Calculated properties

AlO$_{8}$ScTa$_{2}$ (P2/m, #10) by HSE -> computed smallest valence-to-conduction band gap at the same k-point 3.831 eV
InTe (R-3m), -2.4% biaxial strain in the (0001) plane by HSE06+D3(BJ) -> computed smallest valence-to-conduction band gap at the same k-point 1.437 eV; vs expt.: unstrained InTe (I4/mcm): band gap = 0.22 eV (polycrystal, optical absorption)
AlAs$_{6}$Ga$_{5}$ (C222, #21) by GGA-PBEsol -> computed smallest valence-to-conduction band gap at the same k-point 0.650 eV
PbTe$_{4}$Zn$_{3}$ (R3m, #160), lattice fixed to that of HgZn$_{3}$Te$_{4}$ by HSE -> computed smallest valence-to-conduction band gap at the same k-point 1.536 eV
barium aluminum oxide (BaAl$_{2}$O$_{4}$) (C2, #5), -1.2% uniaxial strain parallel to [001] by HISS -> computed smallest valence-to-conduction band gap at the same k-point 6.764 eV; vs expt.: BaAl2O4 (P63): optical gap = 6.5 eV (roughly, at 10 K, by ultraviolet excitation spectroscopy, on a powder)
InAlP2 (I-42d) by HISS+SOC -> computed smallest valence-to-conduction band gap at the same k-point 2.588 eV; vs expt.: Al0.5In0.5P (alloy, F-43m): smallest direct gap = 2.61 eV (film, 6e+17 carriers per cm³, p-type cladding layer in laser structure, photoreflectance)
BrCsF$_{2}$ (R$\bar{3}$m, #166) by MS0 -> computed smallest valence-to-conduction band gap at the same k-point 3.943 eV
KSTeY (R3m, #160) by HSE -> computed smallest valence-to-conduction band gap at the same k-point 2.841 eV